Task: estimate the r2SCAN meta-GGA result for LaCu₂NaSb₂ (space group No. 164).
Answer: average volume per atom 24 Å3/atom

Task: estimate the DFT (PBEsol) result for IrCr₉ (space group No. 12) (remark: doubtful).
Answer: average volume per atom 12 Å3/atom

Task: estimate the rev-vdW-DF2 result for RuMnBr₆ (space group No. 12).
Answer: average volume per atom 26 Å3/atom

Q: What does DFT (PBEsol) give for zinc-blende magnesium telluride (-4.5% uniaxial strain along [111])?
A: The average volume per atom is 33 Å3/atom.
As measured, unstrained MgTe (P63mc) has a volume of 33.00 Å³/atom (diffraction).

Task: estimate the r2SCAN+SOC result for BiCsSSe (space group No. 160) (-1.6% biaxial strain in the (0001) plane).
Answer: average volume per atom 32 Å3/atom

Q: What does DFT (PBEsol) give for Cr₂MnGeSe₆ (space group No. 146)?
A: The average volume per atom is 20 Å3/atom.

Task: estimate the MACE-MPA-0 (machine-learned potential) result for Rh₂YMgGe₂ (space group No. 164).
Answer: average volume per atom 18 Å3/atom

Task: estimate the DFT (PBEsol) result for Au7Ag2In2 (space group C2/m).
Answer: average volume per atom 19 Å3/atom

Task: estimate the rigid-ion Morse (force field) result for cubic CaZrO3 (space group Pm-3m).
Answer: average volume per atom 14 Å3/atom
Measurements on it find a volume of 12.99 Å³/atom (diffraction).

Q: What does rev-vdW-DF2 give for hafnium diselenide (space group No. 166)?
A: The average volume per atom is 26 Å3/atom.

Q: What does HSE12 give for Sn₃PdSr (space group No. 107)?
A: The average volume per atom is 26 Å3/atom.
When it is measured, the volume is 25.77 Å³/atom (diffraction).

Q: What does rev-vdW-DF2 give for Te₂Se (space group No. 186) (started as Cmc21)?
A: The average volume per atom is 30 Å3/atom.

Task: estimate the DFT (PBEsol) result for CaKSbCl₆ (space group No. 149).
Answer: average volume per atom 31 Å3/atom

Q: What does MS1 give for GaAl3NAs3 (space group P3m1)?
A: The average volume per atom is 20 Å3/atom.

Task: estimate the DFT (PBEsol) result for B2 InYb.
Answer: average volume per atom 26 Å3/atom
Experimentally, it has a volume of 28.05 Å³/atom (diffraction).

Task: estimate the PET-OMat-S+D3(BJ) (machine-learned potential) result for Al₃Ga₃As₂Sb₄ (space group No. 156) (-0.8% biaxial strain in the (10-10) plane).
Answer: average volume per atom 27 Å3/atom

Q: What does r2SCAN meta-GGA give for AgOsTaO₆ (space group No. 149)?
A: The average volume per atom is 13 Å3/atom.

Task: estimate the HSE06 hybrid DFT result for InNbP2O8 (space group C2/m) (at 3 GPa).
Answer: average volume per atom 15 Å3/atom

Q: What does r2SCAN meta-GGA give for ordered Sn₀.₅Si₀.₃₇₅Ge₀.₁₂₅ (space group No. 156) (-1.5% biaxial strain in the (0001) plane)?
A: The average volume per atom is 27 Å3/atom.

Task: estimate the DFT (PBEsol) result for Mg2Hf2Nb (space group I4/mmm).
Answer: average volume per atom 21 Å3/atom

Task: estimate the DFT (PBEsol) result for HfMoSi (space group P-62m).
Answer: average volume per atom 16 Å3/atom

Task: estimate the TPSS result for GaBSbAs (space group No. 25).
Answer: average volume per atom 21 Å3/atom

Task: estimate the r2SCAN meta-GGA result for Eu2ZnH6 (space group P-3m1).
Answer: average volume per atom 11 Å3/atom

Q: What does rev-vdW-DF2 give for Sn₂NbSe₆ (space group No. 12) (at 2 GPa)?
A: The average volume per atom is 24 Å3/atom.

Q: What does r2SCAN+rVV10 give for Pt₃MoS₈ (space group No. 12)?
A: The average volume per atom is 19 Å3/atom.

Task: estimate the DFT-LDA result for Mo₂NbSe₄Te₂ (space group No. 187).
Answer: average volume per atom 22 Å3/atom

Q: What does r2SCAN meta-GGA give for LuCaNaH₆ (space group No. 174) (-0.8% biaxial strain in the (11-20) plane)?
A: The average volume per atom is 11 Å3/atom.

Task: estimate the PET-OMAD-S (machine-learned potential) result for Cu2GeSeS2 (space group Cc).
Answer: average volume per atom 19 Å3/atom

Task: estimate the WC result for cadmium indate (space group No. 111).
Answer: average volume per atom 17 Å3/atom
When CdIn2O4 (Fd-3m) is measured, the volume is 13.75 Å³/atom (diffraction).

Task: estimate the PET-OMat-S (machine-learned potential) result for Al4As3Sb (space group R3m) (-2% uniaxial strain along [0001]).
Answer: average volume per atom 25 Å3/atom

Q: What does DFT (PBEsol) give for Zr4MoGa3 (space group I4/mcm)?
A: The average volume per atom is 18 Å3/atom.

Q: What does MACE-MPA-0 (machine-learned potential) give for SrBa4O5 (space group C2/m)?
A: The average volume per atom is 21 Å3/atom.